{"compound": "CdI2-type SiS2", "space_group": "P-3m1", "method": "r2SCAN+rVV10", "κ_ph,a (300 K, r2SCAN BTE) [W/m-K]": 35.60, "component of the lattice thermal conductivity tensor along b at room temperature (DFT-r2SCAN, BTE) [W/m-K]": 35.60, "lattice thermal conductivity along [001] at room temperature obtained by solving the BTE with r2SCAN force constants [W/m-K]": 2.95, "phonon mean-free-path at a normalised accumulated thermal conductivity of 0.5 at room temperature (Peierls–Boltzmann equation, r²SCAN) [nm]": 30.0, "average LTC at room temperature excluding isotope scattering, from r2SCAN Boltzmann transport calculations [W/m-K]": 25.05, "Γ_4ph/Γ_total of heat-carrying phonons at room temperature (r2SCAN, BTE) [%]": 3.4}
{"compound": "alpha′-Ga2S3", "space_group": "Cc", "method": "r2SCAN", "E_f [eV atom⁻¹]": -0.8, "measured": "formation enthalpy = -122.8 kcal/mol (298 K)"}
{"compound": "Cu2CdGeTe2S2", "space_group": "Pmn21", "method": "HSE06", "calculated minimum vertical gap between the valence and conduction bands [eV]": 1.55}
{"compound": "Ga4GeSb2Se", "space_group": "I-42m", "system": "temperature: 600, carriers: electrons, doping: 19", "method": "r2SCAN", "P-wave modulus M as provided to AMSET [GPa]": 101}
{"compound": "ErCrO4", "space_group": "I41/amd", "method": "r2SCAN", "remark": "4f moments left out", "magnetization M [μB per atom]": 0.2}
{"compound": "BaSiN2", "space_group": "Cmce", "method": "AMSET without the carriers' screening of phonons (r2SCAN's bands fitted to HSE06's, with spin-orbit coupling)", "Fröhlich scattering fraction for holes in the impurity-free crystal at 600 K [%]": 97, "p-type power factor anisotropy at 600 K (AMSET, best-axis peak over worst-axis value at the same doping)": 11.6, "(S²σ)_max for hole doping along the highest-PF axis (AMSET, T = 600 K) [μW/(cm K²)]": 9.7, "p-type conductivity at p = 10¹⁹ cm⁻³ and 600 K (AMSET) [S/cm]": 4, "μ_p from AMSET at 600 K and 10¹⁹ holes/cm³ [cm2/V·s]": 2}
{"compound": "Hf2Bi", "space_group": "C2/m", "system": "NM calculation", "method": "r2SCAN+rVV10", "E_f [eV atom⁻¹]": -0.2}
{"compound": "Ca2V3O8", "space_group": "C2/m", "system": "double counting: following, kelvin: 600", "method": "PBEsol+DMFT at 600 K", "minimum of the magnetic-ion character at the VBM and at the CBM (DMFT, 0 if gapless or if the gap is set by a wide band) [%]": 84}
{"compound": "Fe2Ni5", "space_group": "C2/c", "method": "r2SCAN", "bulk modulus K [GPa]": 199}
{"compound": "CaCu4Al8", "space_group": "I4/mmm", "system": "(100) surface", "method": "r2SCAN", "specific surface energy [J/m2]": 1.1}
{"compound": "AgCu2SbSe4", "space_group": "I-4", "method": "r2SCAN", "E_f [eV atom⁻¹]": -0.2}
{"compound": "Sn2MoO6(001)", "space_group": "P21/c", "method": "r2SCAN", "specific surface energy [J/m2]": 0.5}
{"compound": "HfZrTi2Sb2(001)", "space_group": "I4mm", "method": "PBEsol", "specific surface energy [J/m2]": 1.6}
{"compound": "n = 2 Ruddlesden–Popper Sr3Ti2O7", "method": "r2SCAN+U", "four-phonon contribution to the total scattering rate of heat-carrying phonons at room temperature (BTE, r2SCAN+U) [%]": 13.5}
{"compound": "cubic elpasolite Cs2NaTmCl6", "method": "r2SCAN", "E_f [eV atom⁻¹]": -2.5}
{"compound": "PrRh2P", "space_group": "Cmcm", "method": "r2SCAN", "atomic volume [Å³ per atom]": 18}
{"compound": "Ta7W5(112)", "space_group": "P4/mmm", "method": "r2SCAN", "specific surface energy [J/m2]": 3.1}
{"compound": "Pd4GaSn", "space_group": "Pnma", "method": "G0W0 from r2SCAN", "inelastic lifetime τ of 2 eV electrons in the G0W0 approximation [fs]": 16.4, "G₀W₀ IMFP for 2 eV electrons [nm]": 8.9, "G₀W₀ IMFP for 5 eV electrons [nm]": 2.4, "G0W0 quasiparticle lifetime of holes 2 eV below the Fermi level [fs]": 11.3, "G0W0 hole inelastic mean free path at 2 eV [nm]": 1.0}
{"compound": "colquiriite-type LiCaCrF6", "method": "Boltzmann equation in the hybrid HSE06", "relative weight of the Wigner coherence term in κ_lat at room temperature (BTE with the HSE06 hybrid functional) [%]": 15.39, "average fractional linewidth Γ/ω at room temperature from the HSE06 phonon BTE [%]": 4.90}
{"compound": "SrMg2N2", "space_group": "P-3m1", "method": "HSE06", "HSE06 lattice thermal conductivity in the a direction at room temperature from the phonon BTE [W/m-K]": 12.12, "lattice thermal conductivity κ_b at room temperature from HSE06 BTE calculations [W/m-K]": 12.12, "lattice thermal conductivity along the c axis at room temperature (BTE, HSE06) [W/m-K]": 8.01, "κ-weighted median phonon MFP (HSE06, BTE, 300 K) [nm]": 44.9, "directionally averaged lattice thermal conductivity κ_L of the isotopically pure crystal at room temperature from the HSE06 phonon BTE [W/m-K]": 10.93, "relative weight of the four-phonon channel in the scattering of phonons that carry heat, from HSE06-based Boltzmann transport at room temperature [%]": 6.1}
{"compound": "Fe2V4O13", "space_group": "P21/c", "method": "r2SCAN+U", "atomic volume [Å³ per atom]": 15, "measured": "volume = 14.63 Å³/atom (153 K, diffraction)"}
{"compound": "ordered Mg0.5Zn0.5Ga(110)", "space_group": "P4/mmm", "method": "r2SCAN", "WF [eV]": 4.1}
{"compound": "CdSiP2", "space_group": "I-42d", "system": "temperature: 300, mass of: Cd, mass: 48.0", "method": "Boltzmann equation in r2SCAN+rVV10, with Cd's mass set to 48", "directionally averaged κ_L at room temperature from the r2SCAN phonon BTE with one element's mass altered [W/m-K]": 19.18, "phonon thermal conductivity κ_ph in the highest-κ direction at room temperature, from the Boltzmann equation with r2SCAN and a modified mass for one element [W/m-K]": 19.31, "smallest principal component of the lattice thermal conductivity tensor at room temperature from the Boltzmann transport equation with r²SCAN and a modified mass for one element [W/m-K]": 18.94, "r2SCAN-BTE phonon thermal conductivity anisotropy factor (highest/lowest direction) at room temperature after changing the atomic mass of one element": 1.02, "isotopically pure average lattice thermal conductivity at room temperature (r2SCAN, BTE, one element's mass changed) [W/m-K]": 19.46, "average frequency-normalised phonon broadening at room temperature from Boltzmann transport in r2SCAN with a modified mass for one element [%]": 0.77}
{"compound": "BiAl2S4", "space_group": "P4/nnc", "method": "r2SCAN", "κ_ph,a (300 K, r2SCAN BTE) [W/m-K]": 4.02, "component of the lattice thermal conductivity tensor along b at room temperature (DFT-r2SCAN, BTE) [W/m-K]": 4.02, "lattice thermal conductivity along [001] at room temperature obtained by solving the BTE with r2SCAN force constants [W/m-K]": 8.29, "phonon mean-free-path at a normalised accumulated thermal conductivity of 0.5 at room temperature (Peierls–Boltzmann equation, r²SCAN) [nm]": 66.5, "average LTC at room temperature excluding isotope scattering, from r2SCAN Boltzmann transport calculations [W/m-K]": 5.49, "Γ_4ph/Γ_total of heat-carrying phonons at room temperature (r2SCAN, BTE) [%]": 7.0}